Simulation summary

Zr2GeO6 (P-3m1) by PW91+U → calculated E_g (direct) 2.335 eV
NbSn2S6 (P-3m1) by PBE+D3(BJ) → calculated density 4.591 g/cm3, average nearest-neighbor distance 2.538 Å, unit cell dimension a 3.555 Å, c lattice constant 17.27 Å, mean bond length between the Nb site and its 6 nearest neighbours 2.513 Å
MnCoNi6 (P4/mmm) by PBEsol → electronic DOS in a window of about ±0.2 eV centered on the Fermi energy 1.192 states/eV per atom, degree of spin polarisation around E_F -58.99 %, largest atomic spin magnetic moment 3.248 Bohr magnetons
ordered PbHf0.5Ti0.5O3 (I4mm) by rev-vdW-DF2 (remark: doubtful) → effective mass of electrons 0.88 m_e
CrTaNb2N4 (R-3m), on the lattice of TiTaNb2N4 by PBEsol → degree of spin polarisation around E_F 7.54 %
copper peroxide (CuO2) (Cmcm) by LDA → electronic DOS in a window of about ±0.2 eV centered on the Fermi energy 0.933 states/eV per atom
Ta5TiC6 (Cmmm), uniaxially strained by +0.75% along [100] by PET-MAD-S 1.6 (machine-learned potential) → strain energy 1.109 meV per atom, uniaxial stress σ (positive in tension) 4.259 GPa
Li2Zn (P6/mmm) by PBE → min. optical phonon freq. at Γ (imag. as negative) -70.99 cm^-1
rock salt calcium sulphide by GW (G₀W₀@PBE) → calculated band gap E_g 4.3 eV [experiment: band gap 4.5 eV]
sodium bismuth sulfide (NaBiS2) (P4/mmm) by PBE → atomic volume 23 Å³/atom
Cd4Pb2S3Se3 (P3m1) by r2SCAN → calculated density 5.478 g/cm3, average nearest-neighbor distance 2.643 Å, unit cell dimension a 4.290 Å, c lattice constant 22.77 Å, mean bond length between the Pb site and its 4 nearest neighbours 2.905 Å
PtPdGeSi (Pmn2_1), uniaxially strained by -1% along [001] by PBEsol → unit cell dimension a 3.587 Å, cell length b 5.712 Å, c lattice constant 5.989 Å, calculated density 10.88 g/cm3, average nearest-neighbor distance 2.448 Å, shortest Pd nearest-neighbour distance 2.481 Å
ordered Sn0.2Si0.8C (I-4m2), -0.75% isotropic strain within the (001) plane by GFN1-xTB (tight binding) → strain energy 1.434 meV per atom, mean in-plane stress (negative in compression) -2.648 GPa
Cd5ZnSe6 (P-3m1) by PBEsol → atomic volume 22 Å³/atom
cubic Laves phase NbCr2 by PBEsol → atomic volume 13 Å³/atom [experiment: volume 14.13 Å³/atom (diffraction)]
zirconium diselenide (ZrSe2) (P-3m1) by PBE+D3(BJ) → shear modulus (VRH average) 26.33 GPa, Hill Young's modulus E_H 63.38 GPa, C11 109.0 GPa, C12 21.47 GPa, C13 9.52 GPa, C33 48.98 GPa